DFT results

Ga<sub>2</sub>O<sub>6</sub>Sr<sub>3</sub> (C2/c)
functional: r2SCAN
formation energy: -2.48 eV per atom

Cs<sub>2</sub>Te<sub>2</sub> (Pbam)
functional: r2SCAN
net magnetic moment: 0.00 μB per atom

CaMnGe (P4/nmm)
functional: r2SCAN
largest atomic moment: 3.91 μB
magnetisation: 0.00 T
lead of parallel spins over the best other order: -322 meV per magnetic atom
measured: ordered moment 3.34 μB (powder, for Mn, neutron diffraction)

P<sub>2</sub>Th (Pnma)
functional: r2SCAN
formation energy: -1.24 eV per atom